[TM] C15 ZrCo2 (Fd-3m), +0.8% uniaxial strain along [001]: volume = 13.3 Å³ per atom [experimental value: unstrained ZrCo2 (Fd-3m): volume 13.89 Å³/atom (diffraction)]
[DFT-PBEsol] cubic Hf3SiO8 (P-43m): computed smallest direct gap = 4.298 eV
[BEEF-vdW] Ga2Al5InN8 (Pm): hole mass (harmonic mean over directions) = 0.707 m_e, energy of mixing from GaAl3N4 and GaIn3N4 in the Pmn21 structure = 26.81 meV/atom
[DFT-r2SCAN] monoclinic La6Te4SO (C2/m), under an applied pressure of 8 GPa: volume = 26.7 Å³ per atom
[DFT-PBEsol] monoclinic Cu2GeS3, (001) in-plane biaxial strain of +0.75%: energy relative to the unstrained cell = 1.068 meV/atom, mean in-plane stress, positive in tension = 1.261 GPa
[WC] orthorhombic MnPtNi4 (Cmmm): density of states within about 0.2 eV of the Fermi level = 1.079 states/eV per atom, spin polarisation near the Fermi level = -39.31 %, largest spin moment on one atom = 3.338 μB
[DFT-PBEsol] orthorhombic Cu2CdSnSe2S2 (Fmm2): volume = 22.3 Å³ per atom
[mBEEF] rhombohedral Ba3Sc4O9 (R-3): computed smallest direct gap = 4.353 eV